First-principles data

crystal	symmetry	case	theory	formation energy [eV/atom]	experiment
EuYBrF₄	No. 139	-	r²SCAN	-3.9	-
Cs₄PtCl₂	No. 139	-	r²SCAN+rVV10	-1.3	-
KTbSe2	R-3m	-	GGA-PBE	-1.8	-
BaBiO3	I4/m	-	r²SCAN+rVV10	-2.1	-
α-TeO₂	-	ISPIN = 1	r²SCAN+U	-1.2	TeO2 (P43212): formation enthalpy -322.7 kJ/mol (298.15 K)
K2NaAgTe2	P-4m2	-	r²SCAN	-1.0	-
alpha-GaAsO₄	No. 152	-	HSE	-1.6	formation enthalpy -240.6 kcal/mol (298 K)
Yb₂U₃O₂N₃	No. 139	-	r²SCAN	-2.1	-
Ca₆HgPoO₂	No. 225	-	r²SCAN	-1.7	-
LiFeS₂	No. 1	-	r²SCAN+rVV10	-0.9	-
Li3Cu3V2O8	Pm	-	r²SCAN	-1.9	-
Y2Ti5AlGe2	I4/mmm	-	GGA-PBE	-0.5	-
Rb₃LaBr₆	No. 148	-	r²SCAN0	-2.2	-
ScSiB	No. 74	-	r²SCAN	-0.6	-
LiSmSb2	I4/mmm	-	r²SCAN	-1.0	-
BePdF₆	No. 1	-	r²SCAN	-2.1	-
ZnBe₂Pt₂S₅	No. 119	-	HSEsol	-0.9	-
Li₄Ti₃O₈	No. 22	-	r²SCAN	-2.9	-
Ca2Zr3Ni5Sb5	I-4m2	-	GGA-PBE	-0.7	-
FeCoSb₄	No. 12	-	GGA-PBE	-0.1	-
VCl₂	No. 227	-	r²SCAN+U+rVV10	-1.6	VCl2 (P-3m1): formation enthalpy -452 kJ/mol (298 K)
RbZnIn₂P₃	No. 131	-	r²SCAN	-0.4	-
Ba2ErRuO6	Fm-3m	-	r²SCAN	-2.8	-
Li₅Cu₉Al₂Si₄	No. 115	-	r²SCAN	-0.2	-
PClF₂	No. 62	-	r²SCAN+D4	-1.9	-
CeNiGe3	Cmmm	-	r²SCAN	-0.6	-
Cs₂CoVF₆	No. 51	-	r²SCAN+U	-2.8	-
K₂Re₃As₃	No. 187	-	GGA-PBE	-0.3	-
NbSn₁₃	No. 6	-	r²SCAN	0.1	-
AcMnSi	No. 129	-	r²SCAN	-0.5	-
SrCuScSe₃	No. 63	-	r²SCAN	-1.7	-
BaTaO₂F₃	No. 4	-	r²SCAN+rVV10	-3.7	-